We ran DFT-PBEsol on B2 RuAl (space group Pm-3m) (+1.6% uniaxial strain along [110], other dimensions held) and found that its mean nearest-neighbour distance is 2.577 Å, its min. Al–1NN distance is 2.577 Å and its longest center-to-vertex distance in the Al coordination polyhedron is 2.605 Å.

When NaMoO₂ (space group R3̄m) is calculated with PET-OMAD-S (machine-learned potential), the volume is 10.2 A^3/atom.

We ran SevenNet-0 (machine-learned potential) on VZrTiN₃ (space group I4mm) and found that its softest optical mode frequency at q = 0 (negative if unstable) is 106.0 cm⁻¹.

We ran DFT (LDA) on B2AlP2Sb (space group P3m1) and found that its elastic-constant Debye temperature TD is 576.9 K.

We ran GW (G₀W₀@PBE) on rock salt lead monoselenide (-3% uniaxial strain along [001]) and found that its calculated band gap Eg is 0.47 eV. Measurements on unstrained PbSe (NaCl type, Fm-3m) find a band gap of 0.26 eV (at L).

We ran DFT-PBEsol on SrFI (space group P4/nmm) (on the lattice of BaFI) (remark: doubtful) and found that its mean nearest-neighbour distance is 2.868 Å.

When zinc blende ZnSe (space group F4̄3m) (-2.4% biaxial strain in the (001) plane) is calculated with Stillinger-Weber (force field), the strain energy per atom is 7.649 meV/atom and the direction-averaged in-plane stress σip (positive for tension) is -2.336 GPa.

When beta-MoB2 (space group R-3m) is calculated with DFT-PBEsol, the volume is 9.0 A^3/atom. Experimentally, MoB2 (P6/mmm) has a volume of 8.14 Å³/atom (diffraction).

When antifluorite Mg2Ge (space group Fm-3m) is calculated with DFT-PBE, the volume is 22.0 A^3/atom.

We ran HSE06+D3(BJ) on wurtzite aluminium nitride (space group P6₃mc) (+1% biaxial strain in the (10-10) plane) and found that its calculated band gap Eg is 5.45 eV. Measurements on unstrained AlN (wurtzite, P63mc) find a band gap of 6.02 eV (298 K).

We ran r2SCAN+SOC on SiGe (space group Pmma) and found that its calculated band gap Eg is 0.55 eV. When Si0.5Ge0.5 (alloy, amorphous) is measured, the optical gap is 1.43 eV (film, hydrogenated a-Si,Ge:H, about 50 at.% Ge, magnetron sputtered, Tauc plot).

When Rb₂Na (space group P3̄m1) is calculated with MACE-MPA-0 (machine-learned potential), the ΔH_mix from the Im3̄m end members Rb and Na is 30.57 meV/atom.

When titanium(II) bromide (space group Fm3̄m) is calculated with MACE-MPA-0 (machine-learned potential), the volume is 24.7 A^3/atom.

When rock-salt ScP (space group Fm-3m) (at 16 GPa) is calculated with DFT (r2SCAN), the volume is 16.6 A^3/atom. In experiments on ScP (Fm-3m) at ambient pressure, the volume is 18.74 Å³/atom (diffraction).

When diamond-cubic germanium (space group Fd3̄m) is calculated with DFT-PBEsol (remark: without LO-TO splitting), the maximum zone-center phonon frequency (no LO-TO splitting) is 285 cm⁻¹. Experiment gives Ge (Fd-3m) a highest zone-centre phonon of 301 cm⁻¹ (diamond type, Raman scattering).

When ScAgSn (space group F4̄3m) is calculated with rSCAN, the N(E) within ~0.2 eV of EF is 0.121 states/eV per atom.